Calculations on a (100) slab of SrAu2ZnSn in I-4m2, no. 119 (8.8 Å film) with HSE06 hybrid DFT yield a theoretical Eg of 0.00 eV.

With GW (G₀W₀@r2SCAN), we obtain for beta-BaZrF6 a theoretical Eg of 10.52 eV.

Calculations on the (110) surface of WSb2S in C2/m (15.6 Å film) with r2SCAN meta-GGA yield a theoretical Eg of 0.00 eV.

Calculations on the (10-10) surface of Nb2V3Al in P63/mmc (12.7 Å film) with DFT (PBEsol) yield a theoretical Eg of 0.00 eV.

Calculations on a thin film exposing the (010) face of Ag3MnF7 (about 11 Å thick (on the ordered crystal's own axes)) with HSE06 hybrid DFT yield a theoretical Eg of 2.29 eV.

Calculations on a (11-20) slab of ScPo in P63/mmc, no. 194 (4.0 Å film) with HSE06 hybrid DFT yield a theoretical Eg of 0.00 eV.

With HISS, we obtain for a (11-20) slab of CsNiCl3-type RbCoCl3 (6.9 Å film) (remark: doubtful: the cell's symmetry or starting geometry may have kept it from a lower structure) a theoretical Eg of 5.21 eV.

With r2SCAN meta-GGA, we obtain for a (010) slab of TiAu2Zn2 in Cmcm, no. 63 (8.6 Å film) a theoretical Eg of 0.00 eV.

Calculations on SnGeS3 in P21/c with HSE06 hybrid DFT yield a theoretical Eg of 2.21 eV. When it is measured, the band gap is 2.23 eV.

Calculations on a (110) film of Co2PtAl3 (about 8 Å thick (on the ordered crystal's own axes), with Ru for the outermost Al) with HISS yield a theoretical Eg of 0.00 eV.

With SG4, we obtain for an isolated sheet of NiV2Se6 in C2/m, no. 12 (2 layers) a theoretical Eg of 0.00 eV.

With vdW-DF-cx, we obtain for a (100) slab of NaBGeO4 in I-4, no. 82 (7.2 Å film) a theoretical Eg of 2.60 eV.

With DFT (PBEsol), we obtain for ZrIrAlGa in Cmc21, no. 36 a theoretical Eg of 0.00 eV.

With mBEEF, we obtain for an isolated sheet of Ti2CF2 MXene (3 layers) a theoretical Eg of 0.00 eV.

Calculations on a (110) slab of MnN in I4/m, no. 87 (15.8 Å film) with HSE06 hybrid DFT yield a theoretical Eg of 0.00 eV.

Calculations on a (10-10) slab of Cu5Si in P-62m, no. 189 (15.2 Å film) with HSE06 hybrid DFT yield a theoretical Eg of 0.00 eV.

With HSE06+D3(BJ), we obtain for NiTe in R3m, no. 160 a theoretical Eg of 0.00 eV.

With HSEsol, we obtain for BaSn2O3 in Cmcm, no. 63 a theoretical Eg of 1.29 eV.

With DFT (PBEsol), we obtain for CaLa2Pt2 in P4/mbm, no. 127 a theoretical Eg of 0.00 eV.

With HSE06 hybrid DFT, we obtain for a (110) slab of MgSc3Pd2 in P4/mmm, no. 123 (11.9 Å film) a theoretical Eg of 0.00 eV.

With HSE12s, we obtain for a (101) slab of scheelite LuVO4 (9.0 Å film) a theoretical Eg of 5.02 eV. In the lab, bulk LuVO4 (I41/amd) shows a band gap of 3.79 eV (normal-incidence reflectance maximum).

Calculations on a (11-20) slab of C40 VSi2 (7.6 Å film) with rMS-RPBEl yield a theoretical Eg of 0.00 eV. Experiment gives bulk VSi2 (P6222) a band gap of 0 eV (a metal, no gap).

Calculations on a (11-20) film of Mg2YAs2 (about 11 Å thick (on the ordered crystal's own axes), with In for the outermost Mg) with HSE06 hybrid DFT yield a theoretical Eg of 0.00 eV.

With TASK, we obtain for a (11-20) slab of BaSrMgPd in R3m, no. 160 (6.9 Å film) a theoretical Eg of 0.00 eV.

With HSE06 hybrid DFT, we obtain for a (100) slab of WFePt2 in I4/mmm, no. 139 (3.8 Å film) a theoretical Eg of 0.00 eV.

Calculations on scheelite LuNbO4 in I41/a, no. 88 with HISS yield a theoretical Eg of 6.30 eV.

Calculations on an isolated sheet of PdTeI2 in P21/m, no. 11 (1 layer) with optB88-vdW yield a theoretical Eg of 0.39 eV.

With r2SCAN meta-GGA, we obtain for Zr2BN in Cmcm, no. 63 a theoretical Eg of 0.00 eV.

Calculations on a (11-20) slab of TiNbMo in P3m1, no. 156 (6.7 Å film) with HSE06 hybrid DFT yield a theoretical Eg of 0.00 eV.

With HISS, we obtain for a (11-20) slab of Ga4BP5 in R3m, no. 160 (5.6 Å film) a theoretical Eg of 0.89 eV.

With HISS, we obtain for CoPt2O6 in P-31m, no. 162 a theoretical Eg of 0.00 eV.

Calculations on a (100) slab of Ruddlesden-Popper Ba2ZrO4 (8.3 Å film) with WC (remark: doubtful) yield a theoretical Eg of 3.47 eV.